DFT results

| formula | space group | case | method | remark | result | observed |
|---|---|---|---|---|---|---|
| Co5Ni2Si2Ge2 | P3m1 | - | MACE-MPA-0 (machine-learned potential) | - | lowest zone-centre optic mode frequency (negative when imaginary) 76.91 cm^-1 | - |
| K5AgO2Se | No. 123 | - | GGA-PBEsol | - | average electron effective mass 0.54 m0 | - |
| Ba2Hf2ZrO8 (barium hafnium zirconium oxide) | No. 12 | - | PBE0 | - | computed lowest direct bandgap 6.526 eV | - |
| ordered ScTe0.5S0.5 | No. 166 | - | PET-OMat-S (machine-learned potential) | - | incompressibility 79 GPa | - |
| intermetallic MoCr4Mg | No. 216 | - | PET-OMat-S (machine-learned potential) | - | average volume per atom 13.4 Å³/atom | - |
| Sc4CSeS2 | Cmme | - | r²SCAN | - | average volume per atom 17.4 Å³/atom | - |
| Sn6Ge7Pb3 | No. 6 | at 1 GPa | GGA-PBEsol | - | electronic density of states near the Fermi level (within about 0.4 eV) 0.219 states/eV per atom | - |
| ZnFe2Se4 | C2/m | - | GGA-PBEsol | - | average volume per atom 17.1 Å³/atom | - |
| ordered Ba0.5Sr0.5AlF5 | No. 5 | on the lattice of BaSrGa2F10 | GGA-PBEsol | - | average electron effective mass 0.54 m0 | - |
| Li2YScTe4 (lithium yttrium scandium telluride) | No. 10 | - | SevenNet-0 (machine-learned potential) | - | incompressibility 35 GPa | - |
| carbon tetrafluoride | No. 36 | at 1 GPa | rev-vdW-DF2 | - | average volume per atom 11.8 Å³/atom | CF4 (C2/c) at ambient pressure: volume 13.28 Å³/atom (diffraction) |
| YAgSe2 (yttrium silver selenide) | No. 166 | - | WC | - | average electron effective mass 0.80 m0 | - |
| Co3PtNi2 | P3m1 | - | PBEsol+DMFT | - | largest long-lived d-shell local moment in the paramagnetic state 1.199 μ_B; largest instantaneous d-shell moment m_inst 1.746 μ_B; quasi-particle mass in units of the bare band mass 2.618 | - |
| HfRuFeGe (hafnium ruthenium iron germanide) | No. 216 | on the lattice of TiRuFeGe | r²SCAN | - | largest atomic spin magnetic moment 0.000 μ_B; median energy of optical excitations 2.793 eV | - |
| Ti2Al3InN6 | P1 | - | PET-OMAD-S (machine-learned potential) | - | formation enthalpy -1.11 eV per atom | - |
| Ga4Al3As7 (gallium aluminum arsenide) | No. 5 | C2 order with 48% unlike pairs | HSE06@PBE | - | computed lowest direct bandgap 1.784 eV | - |
| Al2GeTe | I-42d | at 4 GPa | SCAN0 | - | computed lowest direct bandgap 2.235 eV | - |
| TaNbCN | R-3m | - | r²SCAN | - | lattice constant a 3.148 Å; unit-cell parameter c 30.90 Å; density 11.26 g/cc; average nearest-neighbor distance ⟨dNN⟩ 2.194 Å; minimum distance from Ta to its nearest neighbors 2.150 Å; maximum distance from Ta to its first-shell neighbors 2.296 Å | - |
| GePb3 | Pmmn | - | MACE-MPA-0 (machine-learned potential) | - | isotropic shear modulus μ (Hill approximation) 4.76 GPa; Young's modulus E in the Hill approximation 13.52 GPa; νH 0.420; longitudinal sound velocity vl (polycrystalline) 2.116 km s⁻¹; shear sound speed (polycrystalline) 0.787 km s⁻¹; Debye temperature ΘD from the average sound velocity 79.49 K | - |
| intermetallic Ag2Ni | No. 164 | - | EAM (force field) | without LO-TO splitting | highest phonon wavenumber at q = 0 (without LO–TO splitting) 207 cm^-1 | - |
| Rb2SCl4 | No. 139 | - | HSE | - | computed bandgap 3.70 eV | - |
| intermetallic Nb6AgHg3 | No. 38 | - | GGA-PBEsol | - | Debye temperature ΘD from the average sound velocity 262.0 K | - |
| strontium scandate | No. 40 | - | HSE | - | density 3.298 g/cc; average nearest-neighbor distance ⟨dNN⟩ 2.037 Å; lattice constant a 8.835 Å; b lattice parameter 9.565 Å; unit-cell parameter c 5.756 Å; avg. NN distance at the Sc site (4 neighbors) 1.976 Å | SrSc2O4 (Pnma): density 4.59 g/cm³ |
| Hf2CoPd3Ge3 (hafnium cobalt palladium germanide) | No. 38 | - | HSE | - | formation enthalpy -0.58 eV per atom | - |
| intermetallic MoPt3 | No. 194 | on the lattice of MoNi3 | r²SCAN | - | electronic density of states near the Fermi level (within about 0.2 eV) 0.585 states/eV per atom | - |
| LaLu2TaO7 (lanthanum lutetium tantalum oxide) | No. 63 | - | SCAN+rVV10 | doubtful | average electron effective mass 1.12 m0 | - |
| Ti6N6TeS2 | No. 162 | - | PET-MAD-S 1.6 (machine-learned potential) | - | formation enthalpy -1.50 eV per atom | - |
| FeOI | No. 13 | - | rVV10+SOC | - | largest atomic spin magnetic moment 3.527 μ_B; maximum absolute local orbital moment 0.055 μ_B | - |
| Hf2O (hafnium oxide) | No. 136 | - | HISS | - | computed bandgap 0.00 eV | - |
| Ba2SrTa2O8 (barium strontium tantalum oxide) | No. 166 | - | HSE | - | computed lowest direct bandgap 5.939 eV | - |
| intermetallic RbCd4Bi3 | No. 123 | - | DFT-LDA | - | computed bandgap 0.00 eV | - |
| MgCoNi2B (magnesium cobalt nickel boride) | No. 123 | - | r²SCAN | doubtful: the average over energy may be far from the value at the Fermi level itself, and can even change the other way | electronic density of states near the Fermi level (within about 0.2 eV) 0.353 states/eV per atom | - |